BeZnSi2As4 (space group I-42m) by MACE-MPA-0 (machine-learned potential) (remark: without LO-TO splitting) => highest zone-center phonon frequency 496 cm⁻¹
tetragonal BiSnAg (space group No. 131) by r²SCAN+SOC (remark: doubtful: it includes the strain energy of another functional's geometry) => energy relative to the F-43m order -9.724 meV/atom
orthorhombic IrGe (space group No. 62) by MACE-MPA-0 (machine-learned potential) => volume 15.9 Å³ per atom [measured: volume 15.37 Å³/atom (diffraction)]
tetragonal ordered In<sub>0.5</sub>Al<sub>0.5</sub>P<sub>0.5</sub>Sb<sub>0.5</sub> (space group No. 115) by PBE0 => computed band gap 1.58 eV
tetragonal C<sub>4</sub>H<sub>12</sub>Br<sub>2</sub>CuN<sub>20</sub> (space group No. 104) by r²SCAN+D3(BJ) => density 2.260 g/cm³, mean distance to the nearest neighbour 1.235 Å, lattice constant a 9.498 Å, lattice constant c 9.180 Å, mean distance from the Br site to its first shell of neighbours 2.600 Å
Ag2PdF3Br (space group Amm2), on the lattice of K2PdF3Br by B1WC => computed smallest direct gap 2.145 eV
triclinic Ni<sub>3</sub>CoTi<sub>4</sub> (space group No. 2), P-1 order with 50% unlike pairs by PET-OMat-S (machine-learned potential) => formation energy -0.39 eV per atom
rhombohedral Zn<sub>3</sub>W<sub>3</sub>O<sub>8</sub> (space group No. 166) by DFT-r2SCAN => density of states within about 0.4 eV of the Fermi level 0.281 states/eV per atom
rhombohedral ScAgSeS (space group No. 160) by DFT-r2SCAN => computed band gap 1.43 eV
monoclinic Mo<sub>2</sub>VS<sub>4</sub> (space group No. 12) by MS-PBEl => density of states within about 0.2 eV of the Fermi level 0.322 states/eV per atom, spin polarisation near the Fermi level 26.89 %, largest spin moment on one atom 2.260 μB
hexagonal ZnTe (zinc telluride) (space group No. 181), -1.2% biaxial strain in the (11-20) plane by DFT-HSE06 => mean electron effective mass 0.09 electron masses [measured: unstrained ZnTe (F-43m): electron mass 0.124 m_e]
trigonal Al<sub>3</sub>Cu<sub>5</sub> (space group No. 156) by EAM (force field) => lowest optical phonon at the zone centre (negative if imaginary) 33.42 cm⁻¹
hexagonal Ni<sub>5</sub>Zn (space group No. 191) by PET-OMat-S (machine-learned potential) => bulk modulus 156 GPa
orthorhombic Co<sub>2</sub>MgAsP (space group No. 42), Fmm2 order by DFT-PBEsol => density of states within about 0.4 eV of the Fermi level 0.573 states/eV per atom, spin polarisation near the Fermi level 2.06 %, largest spin moment on one atom 0.398 μB
rhombohedral Ti<sub>2</sub>YLiO<sub>6</sub> (space group No. 146), -0.5% uniaxial strain along [11-20] by DFT-r2SCAN (remark: doubtful) => mean electron effective mass 2.41 electron masses
tetragonal MgGeSe<sub>2</sub> (space group No. 123) by DFT-HSE06 => volume 21.3 Å³ per atom